We ran GGA-PBEsol on RuCo intermetallic (P3m1, no. 156) and found that its total magnetic moment per atom is 0.54 μB per atom. When Ag5FeSi2O8 (C2) is calculated with PBE+U, the total magnetic moment per atom is 0.31 μB per atom. We ran GGA-PBE on YbMnO2 (R-3m) (remark: not the ground state; 4f moments left out) and found that its total magnetic moment per atom is 1.25 μB per atom. We ran WC on bismuth aluminum iron oxide (Bi2AlFeO6) (R3, no. 146) (+3% uniaxial strain along [0001]) (remark: not the ground state) and found that its total magnetic moment per atom is 0.50 μB per atom. We ran PW91 on CoCu (P-6m2) and found that its total magnetic moment per atom is 0.83 μB per atom. We ran GGA-PBEsol on FePt2Ni intermetallic (P4/mmm, no. 123) (+3% biaxial strain in the (110) plane) and found that its total magnetic moment per atom is 1.20 μB per atom. We ran PBE+U on Ag2FeC2O6 (R-3, no. 148) and found that its total magnetic moment per atom is 0.00 μB per atom. Experimentally, unstrained SrCoO3 (cubic perovskite, Pm-3m) has a saturation moment per atom of 0.5 μB. We ran GGA-PBEsol on cubic perovskite SrCoO3 (Pm-3m) (-2% biaxial strain in the (001) plane) and found that its total magnetic moment per atom is 0.51 μB per atom. We ran DFT-LDA on lithium vanadium oxide (LiV2O4) (Fd-3m, no. 227) and found that its total magnetic moment per atom is 0.31 μB per atom. When MoAg6 intermetallic (Fm-3m, no. 225) (-1% uniaxial strain along [111]) is calculated with GGA-PBEsol, the total magnetic moment per atom is 0.58 μB per atom. When cobalt nickel silicide (CoNiSi2) (P4/mmm, no. 123) (on the lattice of CoPtSi2) is calculated with r²SCAN, the total magnetic moment per atom is 0.22 μB per atom. When CrCoSeTe (P3m1, no. 156) is calculated with PW91, the total magnetic moment per atom is 1.23 μB per atom. We ran GGA-PBEsol on Fe2CoNi intermetallic (I-4m2, no. 119) (-1.2% uniaxial strain along [110]) and found that its total magnetic moment per atom is 1.80 μB per atom. When ordered Mo0.5W0.5Co3 (P-6m2, no. 187) is calculated with GGA-PBEsol, the total magnetic moment per atom is 0.20 μB per atom. When manganese(II) oxide (I-4m2, no. 119) is calculated with PBEsol+U, the total magnetic moment per atom is 0.00 μB per atom. When manganese gold gallium carbide (Mn6AuGaC2) (P4/mmm, no. 123) (+1% biaxial strain in the (100) plane) is calculated with WC, the total magnetic moment per atom is 1.38 μB per atom. Experimentally, unstrained Pt3Fe (disordered fcc, Fm-3m) has a saturation moment per atom of 1 μB (disordered by cold working, low temperature). When Pt3Fe intermetallic (P4/mmm, no. 123) (+3.6% biaxial strain in the (001) plane) is calculated with revPBE, the total magnetic moment per atom is 0.00 μB per atom. We ran r²SCAN on CeAlSn intermetallic (I41md, no. 109) (-2.4% biaxial strain in the (001) plane) (remark: doubtful: the cells may be in different spin or electronic states, so their differences needn't come from the stated change) and found that its total magnetic moment per atom is 0.35 μB per atom. When cesium silver chromium fluoride (CsAgCrF6) (Imma, no. 74) is calculated with PBE+U, the total magnetic moment per atom is 0.00 μB per atom. We ran GGA-PBEsol on Co2PdPtCu4 intermetallic (P4mm, no. 99) (at 15 GPa) and found that its total magnetic moment per atom is 0.46 μB per atom. Measurements on CoPd (phase not stated) find a saturation moment per atom of 1.16 μB. When CoPd intermetallic (P-6m2, no. 187) is calculated with GGA-PBEsol, the total magnetic moment per atom is 1.12 μB per atom. We ran GGA-PBE on zirconium chromium nitride (ZrCrN2) (P-3m1, no. 164) (remark: not the ground state) and found that its total magnetic moment per atom is 0.58 μB per atom. We ran PBE+U on sodium vanadium oxide (NaV2O5) (Pmmn, no. 59) (remark: doubtful: a reported test of magnetic order or of stability may not show what is said of it) and found that its total magnetic moment per atom is 0.12 μB per atom. We ran WC on CaFeO2 (P4/mmm) and found that its total magnetic moment per atom is 0.78 μB per atom. We ran HSEsol on CaRuO3 (Imma) and found that its total magnetic moment per atom is 0.40 μB per atom. We ran GGA-PBE on Fe4Co3Ni intermetallic (Cmmm, no. 65) (-0.75% uniaxial strain along [010]) and found that its total magnetic moment per atom is 2.12 μB per atom. When SrFeCO2 (P4/mmm, no. 123) (-3% uniaxial strain along [001]) is calculated with GGA-PBEsol, the total magnetic moment per atom is 0.33 μB per atom. We ran r²SCAN+D4 on copper cadmium zinc oxide (CuCd2ZnO4) (Amm2, no. 38) and found that its total magnetic moment per atom is 0.13 μB per atom. When K3VO3F2 (Fmm2, no. 42) is calculated with r²SCAN, the total magnetic moment per atom is 0.00 μB per atom. When Cu2CoGa (Fm-3m) is calculated with GGA-PBEsol, the total magnetic moment per atom is 0.16 μB per atom. We ran GGA-PBEsol on MnFe6Pt2Ni intermetallic (P4mm, no. 99) (remark: doubtful) and found that its total magnetic moment per atom is 1.52 μB per atom. When CaMn3O7 (R-3) is calculated with r²SCAN, the total magnetic moment per atom is 0.82 μB per atom.